Simulation summary

Q: What does hybrid DFT (HSE06) give for ordered Mg₀.₂₅Cd₀.₅Zn₀.₂₅O (P3m1, #156)?
A: The calculated largest gap near EF is 1.792 eV and the calculated HOMO-LUMO energy gap ΔEHL is 1.792 eV.

Task: estimate the PBE+D3(BJ) result for CuPt-ordered In₀.₅Al₀.₅P(112̄0) surface (R3m, #160) (4.0 Å thick layer).
Answer: electron affinity 3.67 eV

Task: estimate the DFT (PBEsol) result for Ru₂Rh(0 0 1) surface (Cmcm, #63) (8.5 Å thick layer).
Answer: calculated energy band gap 0.00 eV

Task: estimate the DFT (PBEsol) result for ordered In₀.₅Ga₀.₅AlO₃ (R3, #146).
Answer: V/N 9.8 Å³ per atom

Task: estimate the PBE+D3(BJ) result for Sn₃Si₂CGe₄(1 0 0) surface (Imm2, #44) (4.0 Å thick layer) (remark: doubtful: it includes the strain energy of another functional's geometry).
Answer: E_surf 0.69 J/m²

Q: What does DFT (PBEsol) give for Mo substituting for Ti in Hf2TiC3 (P2/m) (1 in 4)?
A: The lattice parameter along the a axis is 4.517 Å, the unit-cell edge length b is 4.511 Å, the cell parameter along the c axis is 7.134 Å, the doped-site bond distance d_avg, averaged over the 6 nearest neighbours is 2.237 Å and the relative change in volume per atom is -0.266 %.

Task: estimate the DFT (LDA) result for face-centered cubic Sn(1 1 0) surface (3.4 Å thick layer) (remark: doubtful).
Answer: mean density of states in a window of roughly ±0.2 eV centred on EF 0.630 states/eV per atom

Q: What does rev-vdW-DF2 give for niobium substituting for tantalum (NbTa) in TiTaCN (R3m, #160) (1 in every 7 substituted)?
A: The mean density of states in a window of roughly ±0.4 eV centred on EF is 0.330 states/eV per atom.

Q: What does MACE-MPA-0 (machine-learned potential) give for Ge₂BiSbTe₄Se (Cm, #8)?
A: The V/N is 32.3 Å³ per atom.

Q: What does DFT (PBE) give for InGa2N3 (P3m1)?
A: The calculated largest gap near EF is 0.416 eV and the calculated HOMO-LUMO energy gap ΔEHL is 0.416 eV.

Task: estimate the DFT (r2SCAN) result for a (0001) film of Ir2Ni (about 13 Å thick ({111} on the underlying cubic axes)).
Answer: magnetization M 0.40 μB per atom

Task: estimate the DFT (PBE) result for a neutral gallium monovacancy (VGa) in ordered Al₀.₅Ga₀.₅P (P4̄m2, #115) (pure-element reservoirs, 32-atom supercell).
Answer: defect formation enthalpy ΔHf 4.56 eV

Task: estimate the DFT (r2SCAN) result for CoNiSi₂(0 1 0) surface (Pmc2₁, #26) (11.5 Å thick layer).
Answer: WF 4.17 eV

Q: What does DFT (r2SCAN) give for Zr3Ta2C5 (C2/m)?
A: The lattice parameter along the a axis is 5.629 Å, the unit-cell edge length b is 3.251 Å and the cell parameter along the c axis is 13.46 Å.

Q: What does DFT (r2SCAN) give for ordered NiGe₀.₅Si₀.₅(1 1 0) surface (Pmm2, #25) (6.9 Å thick layer)?
A: The WF is 4.78 eV.

Q: What does vdW-DF-cx give for Bi substituting for Si in YScSi2O7 (C2) (1 in 6) (remark: doubtful: it includes the strain energy of another functional's geometry)?
A: The substitutional energy is 8.02 eV.

Q: What does DFT (PBE) give for the (311) surface of SrH2 (Fm-3m) (10.6 Å film)?
A: The distance between the top and bottom atomic planes of the slab is 9.592 Å and the shortest interatomic contact is 2.305 Å.

Task: estimate the DFT (r2SCAN) result for the (11-20) surface of InBNP (P3m1) (5.1 Å film).
Answer: electron affinity 4.43 eV

Task: estimate the DFT (PBE) result for Sn4TeSe3 (Pm-3m).
Answer: V/N 29.1 Å³ per atom

Experimentally, bulk Cu (Fm-3m) has a band gap of 0 eV (a metal, no gap).
Q: What does DFT (LDA) give for Cu(0 0 1) surface (10.7 Å thick layer)?
A: The calculated energy band gap is 0.00 eV.

Task: estimate the PBE+D4 result for an atomically thin sheet of Bi₃SbSe₆ (remark: doubtful).
Answer: valence band maximum below the vacuum level 5.93 eV

Task: estimate the DFT (PBE) result for a neutral scandium monovacancy (VSc) in ScTaInC (P6̄m2, #187) (pure-element reservoirs, 32-atom supercell) (remark: doubtful: it includes the strain energy of another functional's geometry).
Answer: defect formation enthalpy ΔHf 4.16 eV

Task: estimate the DFT (r2SCAN) result for TiTaC₂ (P2/m, #10).
Answer: average distance from Ta to its 6 nearest neighbors 2.210 Å

Q: What does PET-MAD-S 1.6 (machine-learned potential) give for ordered Mg₀.₂Zn₀.₈S₀.₈Se₀.₂(112̄0) surface (R3m, #160) (7.7 Å thick layer)?
A: The E_surf is 0.52 J/m².